Simulation summary

formula & space group & functional & volume [Å^3/atom] & experimental value \\
\hline
C38-type MnGeAl & - & GGA-PBEsol & 14 & volume 15.15 Å³/atom (diffraction) \\
RePd2 & Cmcm & r2SCAN+SOC & 15 & - \\